{"formula": "Pd3Be16Zn5", "sg": "P-43m", "case": "interstitial H", "xc": "DFT (r2SCAN)", "binding energy E_b of one inserted H atom [eV]": -1.28, "change in cell volume induced by one extra hydrogen atom [Å^3]": 4.8}
{"formula": "B2 CoGa", "sg": "Pm-3m", "xc": "DFT (PBEsol)", "net magnetic moment μ [μB/atom]": 0.00}
{"formula": "niobium nickel silicide Nb12NiSi5", "sg": "I422", "xc": "DFT (r2SCAN)", "mean formation energy of a set of vacancies [eV]": 2.93}
{"formula": "intermetallic Zr6CuAu2", "sg": "Fmmm", "case": "(100) face", "xc": "DFT (r2SCAN)", "specific surface energy [J/m^2]": 1.82}
{"formula": "NiTi(PO4)2", "sg": "C2/m", "case": "element: Li", "xc": "DFT (r2SCAN)", "average binding energy E_b of Li inserted into the lattice voids [eV]": 2.37, "average Li insertion potential vs. Li metal [V]": 2.37, "volumetric swelling on lithium uptake [%]": 4.0, "E_hull of the Li-filled phase (that phase excluded from the hull) [meV per atom]": 78}
{"formula": "Ba2GaSbO6", "sg": "Fm-3m", "case": "(311) face", "xc": "DFT (r2SCAN)", "specific surface energy [J/m^2]": 1.15}
{"formula": "ordered Sn0.5Ge0.5I2", "sg": "P2/m", "xc": "DFT (r2SCAN)", "computed band gap [eV]": 2.03}
{"formula": "Si33C31", "sg": "Pm", "xc": "DFT (r2SCAN)", "average volume per atom [Å³ per atom]": 10.6}
{"formula": "Ba9Hg2Te9", "sg": "I4/mmm", "case": "(001) surface", "xc": "r2SCAN+rVV10", "specific surface energy [J/m^2]": 0.25}
{"formula": "sodium zinc nickel oxide Na2ZnNiO4", "sg": "P2/c", "case": "(121) face", "xc": "DFT (r2SCAN)", "remark": "on (121), O next to Ni, H to O", "dissociative adsorption energy of H2O (adjacent fragments) with the functional used in this run [eV]": -1.24}
{"formula": "strontium copper oxide Sr3Cu2O6", "sg": "I4/mmm", "xc": "DFT (r2SCAN)", "crystal density [g/cm³]": 5.50, "energy relative to competing phases [meV per atom]": 62, "E_coh [eV per atom]": 4.73, "total density of states (TDOS) at E_F [per eV per atom]": 0.17}
{"formula": "FeSi-type RuSi", "sg": "P213", "case": "(210) surface", "xc": "DFT (r2SCAN)", "specific surface energy [J/m^2]": 2.46}
{"formula": "SrTeI6", "sg": "R-3", "xc": "hybrid DFT (HSE06)", "computed band gap [eV]": 2.34}
{"formula": "orthorhombic perovskite CaIrO3", "xc": "DFT (r2SCAN)", "maximum local magnetic moment [μB]": 0.46, "magnetization [T]": 0.20, "absolute DOS spin polarization at E_F [%]": 82, "energy of the lowest non-ferromagnetic order relative to the ferromagnetic state [meV per magnetic atom]": 6, "observed": "CaIrO3 (Cmcm): saturation moment per atom 0.008 μB (polycrystal, 5 K, SQUID magnetometry)"}
{"formula": "yttrium hafnium nitride Y12Hf15N28", "sg": "R-3m", "xc": "DFT (PBEsol)", "computed band gap [eV]": 0.00}
{"formula": "lithium scandium oxide LiSc3O4", "sg": "I4/mmm", "case": "(105) face", "xc": "DFT (r2SCAN)", "specific surface energy [J/m^2]": 1.47}